Simulation summary

According to HSE06, tetragonal NaAsN2 (I-42d) has a calculated minimum direct energy gap of 4.61 eV.
At the r2SCAN level, monoclinic vanadium(V) oxide arsenate (C2) shows a calculated minimum direct energy gap of 1.58 eV.
At the HSE06 level, cubic LaNiSb (F-43m) shows a calculated minimum direct energy gap of 1.45 eV and a bandgap calculated with spin–orbit coupling (SOC) of 0.61 eV.
At the r2SCANh level, diboron trioxide-II shows a calculated minimum direct energy gap of 10.70 eV, a calculated density of 3.13 g/cm3 and a signed distance to the hull of all other phases (positive above) of -1669 meV/atom. Measurements on B2O3 (Cmc21) find a density of 3.11 g/cm³ (B2O3-II).
At the r2SCAN level, monoclinic AuAlTeO6 (C2/m) (spin-paired calculation) shows a calculated minimum direct energy gap of 1.15 eV.
According to r2SCAN+U, Zn2CoMnO4 (Pc) has a calculated minimum direct energy gap of 1.08 eV.
According to HSE06, trigonal MgBe8C3N2 (P-3m1) has a calculated minimum direct energy gap of 4.68 eV.
According to r2SCAN, tetragonal K5Ag4TbAu4F32 (P4) (remark: 4f levels left out) has a calculated minimum direct energy gap of 1.40 eV.
According to PBE0, trigonal RbLiCl2 (P3121) has a calculated minimum direct energy gap of 7.26 eV, a calculated density of 2.28 g/cm3 and a signed distance to the hull of all other phases (positive above) of 0 meV/atom.
According to PBE0, takedaite (tricalcium borate) has a calculated minimum direct energy gap of 7.41 eV, a calculated density of 3.09 g/cm3 and a signed distance to the hull of all other phases (positive above) of -43 meV/atom. Measurements on it find a density of 3.1 g/cm³.
At the r2SCAN+U level, Ni3V2O6 (P-1) shows a calculated minimum direct energy gap of 1.39 eV.
According to HSE06, monoclinic KCaLaGd2Y2O5Cl6 (Cm) has a calculated minimum direct energy gap of 1.14 eV.
According to HSE06, monoclinic KCaGd2Y3O5Cl6 (Cm) has a calculated minimum direct energy gap of 1.11 eV, a calculated density of 3.74 g/cm3 and a signed distance to the hull of all other phases (positive above) of 50 meV/atom.
According to HSEsol, perovskite BaZrS3 (Pnma) has a calculated minimum direct energy gap of 1.37 eV, a bandgap calculated with spin–orbit coupling (SOC) of 1.36 eV, a calculated density of 4.55 g/cm3 and a signed distance to the hull of all other phases (positive above) of -30 meV/atom. Measurements on it find a band gap of 1.7 eV (distorted perovskite, powder, photoluminescence and diffuse reflectance) and a band gap of 1.81 eV (distorted perovskite, ceramic, 300 K, photoluminescence).
According to HSE06, rhombohedral TlAgZn2O4 (R-3m) has a calculated minimum direct energy gap of 1.60 eV and a bandgap calculated with spin–orbit coupling (SOC) of 1.31 eV.
At the HSE06 level, triclinic GeSe2S (P-1) shows a calculated minimum direct energy gap of 2.42 eV.
According to r2SCAN+rVV10, orthorhombic CaSb2Se3S (Pnma) (spin-paired calculation) has a calculated minimum direct energy gap of 0.97 eV.
According to HSE06, tetragonal CaMgTe2 (I-42d) has a calculated minimum direct energy gap of 3.53 eV, a bandgap calculated with spin–orbit coupling (SOC) of 3.29 eV, a calculated density of 3.42 g/cm3 and a signed distance to the hull of all other phases (positive above) of 144 meV/atom.
According to r2SCAN+rVV10, orthorhombic zirconium dicarbonate (Amm2) has a calculated minimum direct energy gap of 4.16 eV.
At the HSE06 level, orthorhombic K6OSe2 (Cmce) shows a calculated minimum direct energy gap of 2.26 eV.
According to HSE06, rhombohedral molybdenum(VI) sulfide (R-3) has a calculated minimum direct energy gap of 1.01 eV and a bandgap calculated with spin–orbit coupling (SOC) of 0.82 eV.
According to r2SCAN+rVV10, orthorhombic Ag3Ga2P3 (Cmc21) has a calculated minimum direct energy gap of 0.78 eV.
According to HSE06, monoclinic strontium fluorotitanate (P2/c) has a calculated minimum direct energy gap of 6.90 eV.
At the HSE06 level, orthorhombic KSrTiRuO6 (Pmmm) shows a calculated minimum direct energy gap of 2.47 eV.
At the r2SCAN+U level, rhombohedral Fe4In2O9 (R-3c) shows a calculated minimum direct energy gap of 1.89 eV.
At the r2SCAN level, rhombohedral Ba3La2Sb4 (R3) shows a calculated minimum direct energy gap of 0.88 eV.
According to r2SCAN+U, orthorhombic Li10MnO6 (Pnma) has a calculated minimum direct energy gap of 2.73 eV.
At the HSE06 level, trigonal YAuTeS (P3m1) shows a calculated minimum direct energy gap of 1.88 eV and a bandgap calculated with spin–orbit coupling (SOC) of 1.52 eV.
According to r2SCAN, hexagonal ZnWN2 (P63/mmc) has a calculated minimum direct energy gap of 1.67 eV.
At the r2SCAN level, fergusonite lutetium orthoniobate (C2/c) shows a calculated minimum direct energy gap of 4.18 eV.
According to r2SCANh, hexagonal yttrium sesquioxide (P-3m1) has a calculated minimum direct energy gap of 6.03 eV, a bandgap calculated with spin–orbit coupling (SOC) of 5.54 eV, a calculated density of 5.57 g/cm3 and a signed distance to the hull of all other phases (positive above) of 57 meV/atom. When Y2O3 (Ia-3) is measured, the band gap is 5.6 eV (approximate) and the density is 5.01 g/cm³ (theoretical density). When Y2O3 (cubic, Ia-3) is measured, the band gap is 5.6 eV.
According to r2SCAN+U, monoclinic SrAcFeTaO6 (P21) has a calculated minimum direct energy gap of 2.61 eV.